Simulation summary

We ran r²SCAN+rVV10 on In₆ICl₅ in C2/m and found that its barycentre of the filled part of the Cl 3p band referenced to the valence band edge Ev is -3.73 eV.
In the lab, Hg5O4Br2 (Ibam) shows a volume of 19.63 Å³/atom (diffraction). When Hg₅O₄Br₂ in Ibam is calculated with DFT-r2SCAN, the V/N is 20.0 Å3/atom.
When Rb₅LiO₂Se in P4/mmm is calculated with r²SCAN+rVV10, the average electron effective mass is 0.45 m0.
We ran r²SCAN+rVV10 on Na₂Sr₃Cl₈ in C2/m and found that its Vzz(Na) is -0.33 ×10²¹ V/m², its electric field gradient asymmetry η at the sodium nucleus is 0.97, its size of the Na NMR quadrupolar coupling CQ is 0.825 MHz and its Na NQR frequency ν_NQR (highest line) is 0.472 MHz.
We ran DFT-r2SCAN on Ti₂Ta₃W in P-1 and found that its C44 is 71.2 GPa, its C55 is 71.7 GPa, its C66 is 73.7 GPa, its C14 is -1.3 GPa, its C15 is 4.5 GPa and its C16 is 7.1 GPa.
When YAuGeS3 in Cmcm is calculated with DFT-r2SCAN, the me* along a is 0.28 m0, the effective mass of electrons along the crystallographic c axis is 0.34 m0 and the electron effective mass along b is 5.9 m0.
We ran r²SCAN+rVV10 on Au₂BiSb₂ in R-3m and found that its average Bader charge of Au is -0.67 e, its average Bader charge of Bi is 0.61 e and its average Bader charge of Sb is 0.37 e.
When Ca₂PdSi in P2₁/m is calculated with DFT-r2SCAN, the 4d-projected electron count per Pd site in the occupied bands is 9.6, the Pd 4d-band center vs. EF (occupied states) is -3.34 eV, the 3p-projected electron count per Si site in the occupied bands is 3.9 and the Si 3p-band center vs. EF (occupied states) is -2.03 eV.